Simulation summary

r²SCAN predicts that Ba$_2$InSn$_6$ (P-3m1, #164) has a plasma frequency of 4.47 eV, a rms Fermi velocity of 7.69 ×10⁵ m/s, a resistivity times mean free path of 20.2 ×10⁻¹⁶ Ω m², a lowest plasma frequency of 2.61 eV, a highest plasma frequency of 5.15 eV and a resistivity times mean free path along best axis of 15.6 ×10⁻¹⁶ Ω m².

r²SCAN+rVV10 gives Ca8As5H (I-4) a hole mass (in the ab plane) of 0.76 m_e and a hole mass (along c) of 1.0 m_e.

r²SCAN+rVV10 gives BiSn$_4$Se$_5$ (I4, #79) a mean interband ε2 from 800 to 2500 nm of 22.

r²SCAN predicts that MgGeF$_6$ (magnesium hexafluorogermanate) (P312, #149) has a volume of 11.0 Å³/atom.

r²SCAN+rVV10 gives C$_3$H$_5$N$_7$O$_5$ (P2$_1$, #4) an electron mass (along b) of 2.9 m_e and an electron mass (along a) of 10 m_e.

r²SCAN+rVV10 gives C$_{30}$H$_{28}$N$_2$S$_{16}$ (P-1, #2) an electrons per atom (filled shells, C 2p) of 2.7, a band centre from the valence band top (filled shells, C 2p) of -6.42 eV, an electrons per atom (filled shells, H 1s) of 0.6, a band centre from the valence band top (filled shells, H 1s) of -6.87 eV, an electrons per atom (filled shells, N 2p) of 3.3 and a band centre from the valence band top (filled shells, N 2p) of -4.57 eV.

r²SCAN gives K$_5$ReO$_6$ (C2/m, #12) an elastic constant (C44) of 12.7 GPa, an elastic constant (C55) of 31.2 GPa, an elastic constant (C66) of 25.2 GPa, an elastic constant (C15) of 10.1 GPa, an elastic constant (C25) of -3.0 GPa and an elastic constant (C35) of 1.7 GPa.

r²SCAN gives La3Cu2Ga4 (C2/m) a mean interband ε2 from 800 to 2500 nm of 34.

r²SCAN predicts that LaMgAuGa (F-43m, #216) has a wavelength (dip in reflectance) of 440 nm and a reflectance (dip in reflectance) of 49 %.

r²SCAN gives YCo$_3$Si$_2$ (P6/mmm, #191) a reflectance (450 nm) of 40 %, a reflectance (550 nm) of 46 %, a reflectance (633 nm) of 52 % and a reflectance (650 nm) of 53 %.

r²SCAN predicts that MnNi$_{14}$Al (P4/mmm, #123) has a density of 8.67 g/cm³.

r²SCAN gives SrB$_2$O$_4$ (strontium metaborate) (Cccm, #66) a mean Bader basin volume (Sr) of 17.2 Å³, a mean Bader basin volume (B) of 1.2 Å³ and a mean Bader basin volume (O) of 13.9 Å³.

r²SCAN predicts that Y$_5$Rh$_4$Zn (P4/mmm, #123) has a reflectance (450 nm) of 36 %, a reflectance (550 nm) of 45 %, a reflectance (633 nm) of 56 % and a reflectance (650 nm) of 58 %.

r²SCAN+rVV10 predicts that TlYCl$_4$ (C2/c, #15) has a computed least direct gap of 4.39 eV and a computed band gap with spin-orbit coupling of 4.18 eV.

r²SCAN predicts that La3Ir2Si4 (C2/m) has an electrons per atom (filled shells, La 5d) of 2.3, a band centre from the Fermi level (filled shells, La 5d) of -2.53 eV, an electrons per atom (filled shells, La 4f) of 0.2, a band centre from the Fermi level (filled shells, La 4f) of -1.82 eV, an electrons per atom (filled shells, Ir 5d) of 8.0 and a band centre from the Fermi level (filled shells, Ir 5d) of -3.44 eV.

r²SCAN gives AgAs$_2$O$_6$ (C2/c, #15) a largest spin moment within a sphere of 0.45 μB.

r²SCAN+rVV10 gives C$_5$H$_7$N$_3$ (P2$_1$2$_1$2$_1$, #19) a bulk over shear modulus of 2.07, a longitudinal sound speed of 4.46 km/s, a transverse sound speed of 2.41 km/s, a mean sound speed of 2.69 km/s, a Debye temperature of 398 K and a minimum lattice thermal conductivity of 1.3 W/(m K).

r²SCAN predicts that Zr$_4$ZnGaN$_2$ (P-6m2, #187) has a bulk modulus of 146 GPa.

r²SCAN+rVV10 gives SrCuScTe3 (P21/m) an electron mass (along b) of 0.30 m_e, an electron mass (along a) of 0.46 m_e and an electron mass (normal to the ab plane) of 31 m_e.

r²SCAN+rVV10 gives Sc3Te2Se2 (C2/m) a field gradient Vzz (Te) of -5.09 ×10²¹ V/m², a field gradient's asymmetry (Te) of 0.16, a field gradient Vzz (Se) of 0.94 ×10²¹ V/m² and a field gradient's asymmetry (Se) of 0.98.

r²SCAN gives CaLa$_{12}$Co$_6$ (Im-3, #204) a computed band gap of 0.00 eV.

r²SCAN+rVV10 gives Cs2TmLuS4 (P-3m1) (remark: 4f levels left out) an energy above hull of 0.0 meV/atom and a density of 5.59 g/cm³.

GW (G₀W₀@r²SCAN) predicts that SrTa$_2$O$_6$ (strontium metatantalate) (C2/m, #12) has a computed least direct gap of 6.71 eV, a quasiparticle weight at valence top of 0.77, a quasiparticle weight at conduction bottom of 0.82, a computed band gap with spin-orbit coupling of 6.70 eV and a computed least direct gap with spin-orbit coupling of 6.70 eV. Measurements on SrTa2O6 (Pnma) find a band gap of 4.4 eV (powder, diffuse-reflection absorption spectroscopy). Measurements on SrTa2O6 (orthorhombic, Pnma) find a band gap of 4.4 eV.

r²SCAN predicts that W2RuB2 (P4/mnc) has a states at Fermi level with spin-orbit coupling of 0.27 per eV per atom and a cohesive energy with spin-orbit coupling of 7.04 eV/atom.

r²SCAN gives Ca$_2$NiGa$_2$ (C2/m, #12) a plasma frequency of 3.30 eV, a rms Fermi velocity of 3.95 ×10⁵ m/s, a resistivity times mean free path of 19.5 ×10⁻¹⁶ Ω m², a lowest plasma frequency of 1.95 eV, a highest plasma frequency of 4.48 eV and a resistivity times mean free path along best axis of 11.1 ×10⁻¹⁶ Ω m².

r²SCAN+rVV10 shifted to the HSE06 gap predicts that Ca$_2$Br$_3$Cl (C2/m, #12) has a refractive index at 589 nm (at 13° from c) of 1.75, a refractive index at 589 nm (along b) of 1.78 and a refractive index at 589 nm (at 47° from a) of 1.78.

r²SCAN predicts that Nb$_2$Pt$_9$Cu (P4/mmm, #123) has an absorption of a small sphere in water (400 to 700 nm) of 7.9 μm²/μm³ and an absorption of a small sphere in water (700 to 1350 nm) of 2.5 μm²/μm³.

r²SCAN predicts that Ba$_2$CaPt$_4$Ga$_3$ (P-4m2, #115) has a mean Bader charge (Ba) of 1.29 e, a mean Bader charge (Ca) of 1.32 e, a mean Bader charge (Pt) of -1.22 e and a mean Bader charge (Ga) of 0.33 e.

r²SCAN+rVV10 gives C13H14N6O2 (P-1) a distance to the next valence band of 0.17 eV.

r²SCAN gives K$_6$Si$_2$O$_7$ (P2$_1$/c, #14) a shear modulus of 23.4 GPa, a Young's modulus of 60.1 GPa, a Poisson ratio of 0.28, a density of 2.63 g/cm³, a hydrostatic bulk modulus of 45.5 GPa and a universal anisotropy index of 0.15.

r²SCAN+rVV10 gives α-lithium amidoborane (LiAB) a field gradient Vzz (Li) of -0.23 ×10²¹ V/m², a field gradient's asymmetry (Li) of 0.30, a quadrupole coupling size (Li) of 0.221 MHz, a highest NQR line (Li) of 0.112 MHz, a field gradient Vzz (B) of 0.25 ×10²¹ V/m² and a field gradient's asymmetry (B) of 0.85.

r²SCAN+rVV10 gives C16H14 (C2/c) a formation energy of 0.36 eV/atom.